r2SCAN run on Mg3TeSe2 (Immm), -1% biaxial strain in the (010) plane finished: electron effective mass = 0.28 m_0
PBEsol+U run on InNiF3 (Pm-3m) finished: electron effective mass = 0.78 m_0
r2SCAN run on Mg2CdS2Te (Cmc21), (001) in-plane biaxial strain of +1.5% finished: electron effective mass = 0.22 m_0
r2SCAN run on cubic K2TeBr6 (Fm-3m), -3% uniaxial strain along [001], other dimensions held finished: electron effective mass = 0.37 m_0
PBEsol run on ordered Cs0.25K0.25Na0.5MgP (I4mm) finished: electron effective mass = 0.19 m_0
PBEsol run on α-NiMoO4, (001) in-plane biaxial strain of +1.6% finished: electron effective mass = 1.67 m_0
HISS run on delafossite CuInO2, +1.5% shear, axes [1-100] and [11-20] finished: electron effective mass = 0.48 m_0
LDA run on CuAu-type In0.5Ga0.5P, (001) in-plane biaxial strain of -1.2% finished: electron effective mass = 0.07 m_0 [measured: In0.5Ga0.5P (alloy, F-43m): electron mass 0.092 m_e (film, optically detected cyclotron resonance)]
PBEsol run on ordered Ga0.4Al0.6N (Imm2), +6.75% shear, axes [001] and [100] finished: electron effective mass = 0.25 m_0
HSE06+D3(BJ) run on C7H5Br2NO2 (P-1), -1.5% uniaxial strain along [001] (remark: doubtful) finished: electron effective mass = 4.83 m_0
r2SCAN run on Ag6AsPO8 (R3), -1.5% biaxial strain in the (10-10) plane finished: electron effective mass = 0.51 m_0
PBEsol run on Zr2N2Te (Immm) (remark: doubtful: the gap is so narrow that the bands may be inverted) finished: electron effective mass = 0.30 m_0
LDA run on Al3N2As (Cmc21), (001) in-plane biaxial strain of +0.75% finished: electron effective mass = 0.34 m_0
r2SCAN run on CaPb2Zr3O9 (Cmmm), pressurized to 4.5 GPa finished: electron effective mass = 0.60 m_0
PBEsol+D3 run on BiOF (R-3m), +3% shear, axes [1-100] and [0001] (remark: doubtful) finished: electron effective mass = 0.56 m_0
PBEsol run on BaLaFeHfO6 (I-4) (remark: not the ground state; doubtful) finished: electron effective mass = 1.49 m_0
HSE06+D3 run on C30H12O4 (P-1), at 2 GPa (remark: doubtful) finished: electron effective mass = 2.56 m_0
HSE06 run on ordered In0.5Al0.5Se (I-42d), pressurized to 0.5 GPa finished: electron effective mass = 0.33 m_0
HSE06+D3(BJ) run on SbCl5 (P21/c), pressurized to 3 GPa (remark: doubtful) finished: electron effective mass = 2.19 m_0
r2SCAN+D3(BJ)-ATM run on C10H8P3O6V (C2) (remark: doubtful) finished: electron effective mass = 3.61 m_0
AK13 run on CsAuSe2 (P4/mbm), pressurized to 0.5 GPa finished: electron effective mass = 0.86 m_0
PBEsol run on TiSnPt2S8 (C2/m), under uniaxial strain of +0.8% in the [001] direction finished: electron effective mass = 0.36 m_0
r2SCAN run on ZnS (P63mc), [1-100] axis strained by +2.25%, remaining dimensions unchanged finished: electron effective mass = 0.19 m_0 [measured: unstrained ZnS (phase not stated): electron mass 0.27 m_e (300 K, zincblende and wurtzite not distinguished)]
PBEsol run on cubic WO3 (remark: doubtful) finished: electron effective mass = 0.23 m_0 [measured: WO3 (P21/c): electron mass 0.9 m_e (298 K, approximate value)]
PBEsol run on Zn2Pb2GeO8 (C2/m) finished: electron effective mass = 0.17 m_0
PBEsol run on Nb2MoO8 (Cmm2), pressurized to 2.5 GPa finished: electron effective mass = 1.19 m_0
r2SCAN run on LiGaO2 (R-3m) finished: electron effective mass = 0.35 m_0
GLLB-SC run on HfTi2S6 (C2/m), on the lattice of HfZr2S6 (remark: doubtful) finished: electron effective mass = 1.20 m_0
PBEsol run on ScMnBr5 (C2/c) (remark: doubtful) finished: electron effective mass = 1.97 m_0
TASK run on C10H8 (P21/c), pressurized to 0.5 GPa finished: electron effective mass = 3.91 m_0
r2SCAN run on La2SiO5 (C2/c), (001) in-plane biaxial strain of +3% finished: electron effective mass = 0.77 m_0
r2SCAN run on CaAgAsS4 (I-4) (remark: doubtful: two programs disagree under PBEsol) finished: electron effective mass = 2.63 m_0